At the PET-MAD-S 1.6 (machine-learned potential) level, alpha-germanium nitride (remark: without LO-TO splitting) shows a highest-frequency Γ mode without LO–TO splitting of 887 1/cm. In the lab, Ge3N4 (Fd-3m) shows a highest zone-centre phonon of 854 cm⁻¹ (polycrystal, Raman).
At the r²SCAN level, a sheet of Hf2Ti2S4TeSe3 (-0.75% uniaxial strain along a shortest lattice vector) shows an in-plane transverse strain of 0.151 %.
At the vdW-DF-cx level, ZrSi₃C₂Ge₂ (P3m1) shows a formation energy per atom of 0.05 eV atom⁻¹.
According to HSE06@PBE, ordered Ge₂.₅Si₀.₅N₄ (F4̄3m) (under biaxial strain of +3% in the (111) plane, other dimensions fixed) has a theoretical direct band gap of 2.494 eV.
At the MS2 level, Si₇C (Amm2) (under biaxial strain of -3.6% in the (001) plane, other dimensions fixed) shows a near-Fermi-level density of states (DOS, window half-width ≈ 0.2 eV) of 0.058 states/eV per atom.
At the GGA-PBE level, C3Sn (R3m) shows a formation energy per atom of 1.49 eV atom⁻¹.
According to MACE-MPA-0 (machine-learned potential), InGa3B4O12 (R32) has a lowest zone-center optical phonon frequency (negative if imaginary) of 86.63 1/cm.
According to CHGNet 0.3.0 (machine-learned potential), ordered Mg₀.₅Hg₀.₅Se (P4̄m2) has a bulk modulus of 41 GPa.
At the r²SCAN level, silica (P6₃22) (biaxially strained by -0.75% in the (112̄0) plane) (remark: doubtful) shows a hole effective mass mh* harmonically averaged over directions of 1.698 mₑ.
According to GGA-PBE, ordered Mg₀.₅Cd₀.₅S₀.₅Se₀.₅ (P3m1) (biaxially strained by -1.6% in the (101̄0) plane) (remark: without LO-TO splitting) has a highest-frequency Γ mode without LO–TO splitting of 300 1/cm.
At the PBE+D3(BJ) level, ordered Hf₀.₅Ti₀.₅Br₂.₅Cl₁.₅ (P1) (biaxially strained by +3% in the (001) plane) shows an a-axis length of 6.387 angstrom, a length of lattice vector b of 6.550 angstrom, a length of lattice vector c of 7.510 angstrom, a ρ of 4.013 g cm⁻³, an average nearest-neighbor distance of 2.421 angstrom and a min. Cl–1NN distance of 2.191 angstrom.
At the GGA-PBEsol level, Cd₂CrGe₂ (Imm2) shows a near-Fermi-level density of states (DOS, window half-width ≈ 0.2 eV) of 0.393 states/eV per atom, a spin polarization around the Fermi energy of 19.49 % and a largest local magnetic moment (spin contribution) of 3.259 μ_B.